* Cu3O4 (Fd-3m): DFT (LDA) DOS within ~0.4 eV of EF 0.989 states/eV per atom, spin polarization ratio near the Fermi energy 7.34 %, maximum spin magnetic moment on a single atom 0.205 μ_B
* ordered Hf₀.₅Ti₀.₅VO₄ (Cmm2), uniaxial strain ∥ [100]: +2.4%: DFT-PBE DOS within ~0.4 eV of EF 0.381 states/eV per atom, maximum spin magnetic moment on a single atom 1.075 μ_B, total energy per atom referenced to zero strain 6.111 meV per atom, uniaxial stress (tension positive) 7.348 GPa
* Ba₃W₂O₈ (barium tungsten oxide) (R3̄m), constrained to the Ba₃Cr₂O₈ lattice: DFT-PBE (remark: doubtful) DOS within ~0.4 eV of EF 0.581 states/eV per atom
* ReAl6 (Cmcm), +2.4% uniaxial strain along [100], other dimensions held: DFT-PBE DOS within ~0.4 eV of EF 0.245 states/eV per atom
* PbFe2OS2 (Pmmn), on the lattice of BaFe2OS2: DFT-PBEsol DOS within ~0.4 eV of EF 0.626 states/eV per atom, spin polarization ratio near the Fermi energy -44.23 %, maximum spin magnetic moment on a single atom 3.006 μ_B
* Nb₅N₆ (niobium nitride) (P6₃/mcm), (112̄0)-plane biaxial strain: +3%, cell clamped out of plane: DFT (LDA) (remark: doubtful) DOS within ~0.4 eV of EF 0.304 states/eV per atom
* Pb₂Si₆C₇Ge (P3m1), biaxially strained by -1.2% in the (0001) plane: DFT (LDA) DOS within ~0.4 eV of EF 0.122 states/eV per atom, total energy per atom referenced to zero strain 4.888 meV per atom, ⟨σ∥⟩ (tension positive) -4.943 GPa
* antiperovskite Mn₃GaC (Pm3̄m), ferromagnetic (111) planes stacked antiferromagnetically: DFT-PBEsol DOS within ~0.4 eV of EF 0.859 states/eV per atom, maximum spin magnetic moment on a single atom 1.316 μ_B, energy difference ΔE with respect to the ferromagnetically initialised state 12.95 meV per Mn atom [experiment: Mn3GaC (Pm-3m): ordered moment 1.8 μB (for Mn, in the antiferromagnetic state, by neutron diffraction)]
* TaSn₃Se₈ (tantalum tin selenide) (P2/m), (010)-plane biaxial strain: +1%, cell clamped out of plane: DFT (LDA) DOS within ~0.4 eV of EF 0.238 states/eV per atom
* Ti3SiSe8 (C2/m), -2.4% biaxial strain in the (100) plane, other dimensions held: DFT-PBE DOS within ~0.4 eV of EF 0.343 states/eV per atom
* B2 MgY (Pm3̄m), CsCl-type starting geometry: DFT-r2SCAN DOS within ~0.4 eV of EF 0.976 states/eV per atom, isotropic shear modulus μ (Hill approximation) 26.79 GPa, Hill-averaged Young's modulus 66.74 GPa, elastic stiffness coefficient c11 59.89 GPa, elastic stiffness coefficient c12 35.67 GPa, elastic stiffness coefficient c44 45.23 GPa [experiment: shear modulus 26.8 GPa (Voigt average from measured stiffnesses), C11 53.3 GPa, C12 36.4 GPa, C44 39 GPa]
* hexagonal Mg₂Ni (P6₂22), biaxially strained by -2.4% in the (101̄0) plane: DFT-r2SCAN DOS within ~0.4 eV of EF 0.444 states/eV per atom
* CoPtSi4 (R-3m), on the lattice of CoNiSi4: DFT-PBE DOS within ~0.4 eV of EF 0.174 states/eV per atom
* CuGe₂Zn₃O₆ (P4mm), pressure: 6 GPa: DFT (LDA) (remark: doubtful) DOS within ~0.4 eV of EF 0.159 states/eV per atom
* Pd₅NiTe₆ (palladium nickel telluride) (P3̄m1), uniaxial strain ∥ [0001]: -0.75%: MS2 DOS within ~0.4 eV of EF 0.559 states/eV per atom
* NbSiC₂ (P3m1): DFT-r2SCAN DOS within ~0.4 eV of EF 0.201 states/eV per atom
* NbW₃S₅Se₃ (Pm), (001)-plane biaxial strain: +2.25%, cell clamped out of plane: PBE+D3(BJ) (remark: doubtful) DOS within ~0.4 eV of EF 0.255 states/eV per atom
* HfNbAlC (hafnium niobium aluminum carbide) (P3m1): DFT-PBEsol DOS within ~0.4 eV of EF 0.335 states/eV per atom
* ordered Co₂Si₀.₂₅Ge₀.₇₅ (P6̄m2): optB88-vdW (remark: doubtful: the average over energy may be far from the value at the Fermi level itself, and can even change the other way) DOS within ~0.4 eV of EF 1.218 states/eV per atom
* intermetallic YBi₂ (Cmce): revPBE DOS within ~0.4 eV of EF 0.396 states/eV per atom
* Mo (I4/mmm): DFT-PBE DOS within ~0.4 eV of EF 0.951 states/eV per atom
* CuRu₂P₂I₂ (F4̄3m), uniaxial strain ∥ [111]: +0.5%: RPBE DOS within ~0.4 eV of EF 0.436 states/eV per atom
* intermetallic Ru₄Pt₂NiAl₇ (P4mm), uniaxial strain ∥ [110]: -2.4%: DFT-PBEsol DOS within ~0.4 eV of EF 0.452 states/eV per atom, total energy per atom referenced to zero strain 7.366 meV per atom, uniaxial stress (tension positive) -7.457 GPa
* MoGe₂ (molybdenum germanide) (Pnma), uniaxial strain ∥ [001]: +3%: WC DOS within ~0.4 eV of EF 0.166 states/eV per atom